Calculated properties

Crystal	Symmetry	Case	Functional	Computed width of the largest electronic gap close to E<sub>F</sub> [eV]	Computed energy gap between occupied and unoccupied states [eV]	expt.
corundum-type gallium sesquioxide	-	-	rSCAN	3.458	3.458	band gap 5.1 eV (α, corundum)
rhombohedral ordered LiTa<sub>0.5</sub>Nb<sub>0.5</sub>O<sub>3</sub>	R3	neutral Li<sub>Nb</sub> defect, 40-atom cell	PBE0	4.501	0.869	-
monoclinic GeC<sub>3</sub>O<sub>8</sub>	C2	Ga<sub>C</sub> defect (site 2 of 2), 1 in 6	LDA	4.185	0.000	-
ScInN2	P3m1	neutral Sc-on-In antisite (site 1 of 3), 36-atom cell	GGA-PBEsol	1.159	1.159	-
monoclinic Sc<sub>2</sub>AlN<sub>3</sub>	P2<sub>1</sub>/m	-	r²SCAN	0.834	0.834	-
orthorhombic LiAgCl<sub>2</sub>	Pmn2<sub>1</sub>	neutral H<sub>i</sub> defect, under +0.5% of biaxial strain in the (001) plane, 32-atom cell	GGA-PBE	1.583	0.215	-
elpasolite Cs2LiYCl6	Fm-3m	-	LDA	4.634	4.634	band gap 7.5 eV (estimate from optical spectroscopy)
triclinic ordered Si<sub>0.625</sub>Ge<sub>0.375</sub>	P1	-	GFN1-xTB (tight binding)	0.321	0.321	-